* Pb6Se5Te [C2/m], (010) surface, 19.6 Å film: revTPSS (remark: doubtful: it includes the strain energy of another functional's geometry) specific surface energy 0.41 J/m²
* Ge1 P4 Si1 Zn2 [No. 82], neutral V_{Zn} defect (site 2 of 2), 40-atom cell, from the pure elements: DFT (LDA) (remark: doubtful: it includes the strain energy of another functional's geometry) defect formation enthalpy ΔHf 3.32 eV
* Ba2 Cu1 Pt1 Zn6 [No. 166]: PET-OMat-S (machine-learned potential) modulus of rigidity (Hill average) 24.47 GPa, Young's modulus E in the Hill approximation 63.90 GPa, elastic stiffness c11 88.11 GPa, elastic stiffness c12 42.96 GPa, elastic stiffness c13 40.18 GPa, elastic stiffness c33 73.44 GPa
* (110) Fe2 Mn5 Ni3 surface [No. 65], 9.3 Å film: hybrid DFT (HSE06) mean density of states in a window of roughly ±0.2 eV centred on EF 0.134 states/eV per atom, DOS spin polarization near EF 54.49 %, largest single-site spin moment (m_max) 4.151 μB
* Al5 Rh1 Ru4 [No. 123]: PET-OMAD-S (machine-learned potential) formation energy -0.74 eV per atom
* Sc4 Sr1 Zn5, film with its surfaces parallel to the (110) planes, about 7 Å thick (on the ordered crystal's own axes), with Na for the outermost Sr: hybrid DFT (HSE06) calculated energy gap 0.00 eV
* (001) C3 Nb2 Ti2 surface [No. 12], 10.5 Å film: r2SCAN+SOC mean density of states in a window of roughly ±0.2 eV centred on EF 0.594 states/eV per atom
* Au1 H1 S1 [No. 39], neutral S_{Au} defect, 48-atom cell, from the pure elements: r2SCAN+D4 defect formation enthalpy ΔHf 1.50 eV
* Au1 Li7 N2 [No. 65], C_{N} defect, 1 in 12: hybrid DFT (HSE06) calculated widest DOS gap near the Fermi level EF 0.266 eV, calculated gap between the highest occupied and lowest unoccupied levels 0.266 eV, net μ_spin per cell 1 μB, largest single-site spin moment (m_max) 0.559 μB
* O4 Sn3 Zn1 [No. 38], 2D slab, 2 layers: r2SCAN+D3(BJ) electron effective mass 0.72 m0
* (100) As1 In3 Sb2 surface [No. 12], 9.1 Å film: SG4 (remark: doubtful: it includes the strain energy of another functional's geometry) specific surface energy 0.39 J/m²
* chalcopyrite CdGeAs2 [I-42d]: HSE12s calculated widest DOS gap near the Fermi level EF 0.547 eV, calculated gap between the highest occupied and lowest unoccupied levels 0.547 eV; vs observed: band gap 0.57 eV
* Mg1 Mn2 Rh3 [No. 123]: r2SCAN+rVV10 magnetic moment 1.35 μ_B/atom
* (010) Cl1 F2 Ge1 Rb1 surface [No. 11], 12.0 Å film: r2SCAN-L ionisation energy 6.01 eV
* Ag1 Ga2 La1 Rh1 [No. 67]: OFR2 mean density of states in a window of roughly ±0.4 eV centred on EF 0.540 states/eV per atom
* C4 Ge3 Si7 [No. 1], N_{C} defect (site 1 of 4), 1 in 8: DFT-PBEsol mean density of states in a window of roughly ±0.4 eV centred on EF 0.170 states/eV per atom
* (11-20) C4 Mo1 Nb2 W1 surface [No. 156], 4.4 Å film: PET-OMat-S (machine-learned potential) specific surface energy 2.94 J/m²
* (100) Ba4 Cl1 Sb1 Te2 surface [No. 139], 3.4 Å film: r2SCAN+D3(BJ)-ATM calculated energy gap 1.21 eV
* (001) Cu1 Pd2 Pt1 surface [No. 63], 7.6 Å film: DFT (r2SCAN) (remark: doubtful) mean density of states in a window of roughly ±0.2 eV centred on EF 1.394 states/eV per atom
* FeCr2Se4 [C2/m], (110) surface, 17.0 Å film: DFT (r2SCAN) magnetic moment 1.24 μ_B/atom
* platinum(IV) sulfide (PtS2) [No. 227], (001)-oriented surface, 12.5 Å film: hybrid DFT (HSE06) ionisation energy 6.09 eV
* Mn1 Na1 O6 Si2 [No. 15]: DFT (r2SCAN) largest single-site spin moment (m_max) 3.448 μB
* Br1 Co1 Te1 [No. 12], 2D slab, 3 layers: r2SCAN+rVV10 mean nearest-neighbour distance 2.496 Å, distance between the outermost atomic planes 14.86 Å, mean interlayer distance 6.037 Å
* Sr2CaAu4Ga3 [P-4m2], neutral Ca interstitial, 30-atom cell: r2SCAN+SOC mean density of states in a window of roughly ±0.4 eV centred on EF 0.449 states/eV per atom
* (11-20) N1 Ti1 V1 surface [No. 156], 7.2 Å film: DFT-PBEsol mean nearest-neighbour distance 1.948 Å, distance between the top and bottom atomic planes of the slab 5.776 Å, minimum nearest-neighbour distance 1.863 Å
* In1 O3 Sb1 [No. 148], 2D slab, 3 layers: HSE06+D3(BJ) calculated energy gap 4.29 eV
* (010) K1 Na1 O2 Tl2 surface [No. 8], 3.5 Å film: DFT (r2SCAN) EA 1.29 eV
* Cd1 Se1 Te5 Zn5 [No. 156], Sb_{Se} defect, 1 in 4: r2SCAN+rVV10 (remark: doubtful: the moment doesn't fit the electron count, so bands are partly filled on this k-mesh) net μ_spin per cell 0.778 μB, largest single-site spin moment (m_max) 0.183 μB
* Al3 Ca2 Pt4 Sc1 [No. 115], neutral V_{Al} defect (8-fold site), 30-atom cell: DFT (r2SCAN) mean density of states in a window of roughly ±0.4 eV centred on EF 0.481 states/eV per atom
* N5 Nb3 Ta1 V1 [No. 38]: DFT-PBEsol mean density of states in a window of roughly ±0.4 eV centred on EF 0.172 states/eV per atom
* (110) Au4 Ga2 Y3 surface [No. 12], 8.2 Å film: DFT (r2SCAN) mean density of states in a window of roughly ±0.2 eV centred on EF 0.601 states/eV per atom
* Pt4SSe7 [P3m1], Rh substituting for Pt (site 4 of 4), 1 in 12: r2SCAN+SOC mean density of states in a window of roughly ±0.4 eV centred on EF 0.153 states/eV per atom